Simulation summary

formula	symmetry	case	measured	theory	ionization potential [eV]
ZnTe	F-43m	(110) surface, 4.4 Å film	ionisation energy = 5.76 eV ((110) face)	DFT-PBE	5.4